DFT results

With PBE+D3, we obtain for F4 Mg1 Sr1 [No. 4] a theoretical E$_g$ of 6.8 eV.
With DD-RSH-CAM with spin-orbit coupling, we obtain for CsYZnSe3 [Cmcm] (on the r2SCAN+rVV10 structure) a theoretical E$_g$ of 3.6 eV. When CsYZnSe3 (Cmcm) is measured, the band gap is 2.29 eV (orthorhombic, single crystal, (001) face).
Calculations on wolframite-type NiWO$_4$ with r2SCANh yield a theoretical E$_g$ of 3.6 eV. Experimentally, NiWO4 (P2/c) has a band gap of 3.0 eV (monoclinic wolframite, powder, 300 K, optical absorption).
Calculations on H3 Na1 O6 Se2 [No. 14] with vdW-DF2 yield a theoretical E$_g$ of 3.8 eV. Experimentally, H3 Na1 O6 Se2 (P21/c) has an optical gap of 4.9 eV (single crystal, 298 K, approximate value, optical absorption edge).
Calculations on K2 Pd1 Se10 [No. 55] with r2SCANh yield a theoretical E$_g$ of 1.7 eV.
Calculations on Cs2AgBiCl6 double perovskite [Fm-3m] (on the r2SCAN+rVV10 structure) with B3LYP yield a theoretical E$_g$ of 3.1 eV. Experiment gives it an optical gap of 2.61 eV (UV-vis absorption).
With HSE06, we obtain for rutile FeF$_2$ a theoretical E$_g$ of 3.6 eV.
With r2SCANh, we obtain for Br1 La1 O1 [No. 129] a theoretical E$_g$ of 5.2 eV. Measurements on it find a band gap of 5.35 eV (powder, diffuse reflectance).
With vdW-DF3-opt2, we obtain for Cd1 Cs1 In1 Te3 [No. 15] a theoretical E$_g$ of 1.2 eV. Measurements on Cd1 Cs1 In1 Te3 (C2/c) find a band gap of 1.78 eV (monoclinic).
With HISS, we obtain for CsBa2SnS4Cl [P21/c] (on the r2SCAN+rVV10 structure) a theoretical E$_g$ of 4.3 eV. As measured, CsBa2SnS4Cl (α, monoclinic) has a band gap of 2.6 eV.
With vdW-DF2, we obtain for foordite SnNb$_2$O$_6$ a theoretical E$_g$ of 2.1 eV. In the lab, SnNb2O6 (C2/c) shows a band gap of 2.4 eV.
Calculations on ZrSeS [P3m1] (on the r2SCAN+rVV10 structure) with QSGW with the vertex yield a theoretical E$_g$ of 1.6 eV. In experiments on ZrSeS (P-3m1), the band gap is 1.46 eV (single crystal, n-type, approximate).
With HSE06, we obtain for CdSc$_2$S$_4$ thiospinel a theoretical E$_g$ of 2.0 eV. Experiment gives CdSc2S4 (Fd-3m) a band gap of 2.3 eV (spinel).
Calculations on GaSb-I (at the r2SCAN+rVV10 geometry) with PBEsol-1/2 yield a theoretical E$_g$ of 0.8 eV. In the lab, it shows a band gap of 0.81 eV (zincblende, 4 K).
Calculations on gamma-WO$_3$ with HSE06 yield a theoretical E$_g$ of 2.6 eV. As measured, WO3 (P21/c) has a band gap of 2.6 eV (n-type).
With PBE0, we obtain for LiBa4Ga5Se12 [P-421c] a theoretical E$_g$ of 3.5 eV.
Calculations on Ag2 O2 Pd1 [No. 71] (geometry optimized with r2SCAN) with r2SCANh yield a theoretical E$_g$ of 1.0 eV.
Calculations on Ge1 Ru2 Ti1 [No. 225] with PBE0 yield a theoretical E$_g$ of 1.3 eV.
With PBE0, we obtain for calcite (CaCO$_3$) a theoretical E$_g$ of 7.9 eV.
Calculations on Co1 Ga2 O4 [No. 74] (geometry optimized at the r²SCAN+U level) with G0W0 from r2SCAN+U with spin-orbit coupling yield a theoretical E$_g$ of 2.7 eV. In the lab, Co1 Ga2 O4 (Fd-3m) shows an optical gap of 3.55 eV (single crystal, melt-grown bulk, ellipsometry).
Calculations on chalcopyrite CdSnAs$_2$ with HSE06 yield a theoretical E$_g$ of 0.2 eV. In the lab, it shows a band gap of 0.26 eV.
Calculations on TlBiTe2 [R-3m] with optB88-vdW yield a theoretical E$_g$ of 0.4 eV.
Calculations on orthorhombic SiP with HSE06 yield a theoretical E$_g$ of 2.4 eV. Measurements on SiP (Cmc21) find a band gap of 1.71 eV.
With r2SCANh, we obtain for monoclinic LaNbO$_4$ a theoretical E$_g$ of 5.2 eV. In experiments on it, the optical gap is 4.35 eV (from a fit that allows for excitons, at an unstated temperature, by diffuse reflectance, on a powder).
Calculations on xenotime YPO$_4$ (geometry optimized with r2SCAN) with HSE06 yield a theoretical E$_g$ of 7.8 eV. Experimentally, it has an optical gap of 8.55 eV (powder, 7 K, exciton peak in VUV luminescence excitation spectrum).
Calculations on Na2ZnGe2S6 [Cc] with r2SCANh yield a theoretical E$_g$ of 3.5 eV. In experiments on it, the band gap is 3.25 eV.
Calculations on Mo3 O8 Zn2 [No. 186] with PBE0 yield a theoretical E$_g$ of 3.8 eV. As measured, it has a band gap of 1.75 eV (polar hexagonal A2Mo3O8 (kamiokite type), single crystal, optical transmittance).
With HLE17, we obtain for rutile (TiO$_2$) (geometry optimized with r2SCAN) a theoretical E$_g$ of 1.9 eV. When it is measured, the band gap is 3.0 eV (rutile, bulk).
With r2SCAN0, we obtain for iridarsenite (IrAs$_2$) a theoretical E$_g$ of 2.1 eV. In experiments on it, the optical gap is 1.0 eV (298 K, approximate).
With an optimally tuned hybrid, we obtain for PrScO3 [Pnma] (on the r2SCAN structure) (remark: 4f levels left out) a theoretical E$_g$ of 6.7 eV. As measured, PrScO3 (Pnma) has a band gap of 4.74 eV.
With HSE06, we obtain for enargite-type Cu$_3$PS$_4$ (geometry optimized with r2SCAN) a theoretical E$_g$ of 2.2 eV.
With PBE0, we obtain for KTiO(AsO4) [Pna21] a theoretical E$_g$ of 5.8 eV. Experimentally, KTiO(AsO4) (Pna21) has an optical gap of 3.22 eV (along b, polarized transmission).